Calculated properties

formula	space group	case	functional	remark	result	measured
alpha-MnS	Fm-3m	+1.2% biaxial strain in the (001) plane	rev-vdW-DF2	not the ground state	average DOS within approximately ±0.2 eV of the Fermi level 0.603 states/eV per atom; average vF 5.372 10⁵ m/s; spin polarization around the Fermi energy -16.54 %; highest spin magnetic moment among all atomic sites 3.955 μB; energy difference ΔE with respect to the unstrained lattice 2.310 meV/atom; average in-plane stress (tensile positive) 2.058 GPa	unstrained MnS (α, Fm-3m): ordered moment = 5 μB (for Mn, 4.2 K)
V₆PtPd	No. 123	(001)-plane biaxial strain: +0.5%	PBE	-	average DOS within approximately ±0.2 eV of the Fermi level 1.317 states/eV per atom; energy difference ΔE with respect to the unstrained lattice 0.420 meV/atom; average in-plane stress (tensile positive) 0.916 GPa	-
ScBP2	P-3m1	-	r2SCAN	-	formation energy -0.5 eV atom⁻¹	-
Pb2SeTe	R3m	-	PBEsol	without LO-TO splitting	highest-frequency Γ mode without LO–TO splitting 152 cm^-1	-
In3Ga3NSb5	Cm	-	PET-OMAD-S (machine-learned potential)	-	V/N 28 A^3/atom	-
ordered In₀.₅Ga₀.₅As	No. 156	-	PBEsol	-	formation energy -0.2 eV atom⁻¹	-
Ga₅AlN₆	No. 8	uniaxial strain ε = -2.4% along [010]	PBE	-	first-shell N bond distance (max.) 1.986 Å; strain averaged over the two transverse directions 0.549 %	-
Zr₃GeO₈	No. 25	-	LDA	-	mass per unit volume 6.155 g/cm³; average distance from each atom to its closest neighbor 1.951 Å; cell length a 3.501 Å; b 7.000 Å; cell length c 5.222 Å; average of the 4 shortest interatomic distances from the Ge site 1.883 Å	-
Pt2Hg2O7	Fd-3m	-1% uniaxial strain along [001]	PBE	-	mass per unit volume 10.92 g/cm³; average distance from each atom to its closest neighbor 2.059 Å; min. Pt–1NN distance 1.991 Å; first-shell Pt bond distance (max.) 1.999 Å; strain averaged over the two transverse directions 0.324 %	-
LiAgF₄	No. 14	+4.5% [100] uniaxial strain, lateral dimensions fixed	PBEsol	-	energy difference ΔE with respect to the unstrained lattice 5.394 meV/atom; uniaxial stress (tension positive) 2.654 GPa	-
K₂TaSbO₆	No. 123	-	PBE	doubtful	hole effective mass (harmonic mean over directions) 1.287 mₑ	-
CdZn5S5Se	P3m1	-	PBE	-	electron effective mass m* 0.15 mₑ	-
ordered Mg₀.₅Zn₀.₅O	No. 123	uniaxial strain ε = +1.5% along [110]	PBEsol	without LO-TO splitting	highest-frequency Γ mode without LO–TO splitting 504 cm^-1	-
Cd₂As₂O₇	No. 227	cell parameters taken from Cd₂Sb₂O₇	PBEsol	-	average DOS within approximately ±0.4 eV of the Fermi level 0.164 states/eV per atom	-
fcc Ru	-	-	AM05	-	V/N 13 A^3/atom	Ru (P63/mmc): volume = 13.57 Å³/atom (diffraction)
Ge₂InTaO₆	No. 123	-	PBE	-	calculated bandgap energy 0.8 eV	-
BiSb₃Se₂Te₄	-	two-dimensional (2D) nanosheet	LDA	-	electron affinity χ 4.8 eV	-
Cd2Zn6SeS5Te2	Cmm2	-1% biaxial strain in the (001) plane	Stillinger-Weber (force field)	-	V/N 23 A^3/atom	-
ilmenite NaSbO3	R-3	+1% biaxial strain in the (0001) plane, other dimensions held	PBEsol	without LO-TO splitting	highest-frequency Γ mode without LO–TO splitting 628 cm^-1	-
LiY₂Zn₈In	No. 47	-	PET-MAD-S 1.6 (machine-learned potential)	-	lowest optical phonon frequency at Γ (imaginary shown as negative) 36.80 cm^-1	-
SnPtSe₄	-	two-dimensional (2D) nanosheet, cell parameters taken from SnPtS₄	SCAN	-	ionization energy 5.4 eV	-
Mg2Sn2GeO8	C2/m	-	TPSS	-	V/N 13 A^3/atom	-
NaZn₃Al	No. 191	-	r2SCAN	-	V/N 17 A^3/atom	-
Ba2BiNbO6	P4/mmm	at 10 GPa	r2SCAN	-	cell length a 4.200 Å; cell length c 8.371 Å; mass per unit volume 7.564 g/cm³; average distance from each atom to its closest neighbor 2.211 Å; min. Nb–1NN distance 1.906 Å; first-shell Nb bond distance (max.) 2.100 Å	-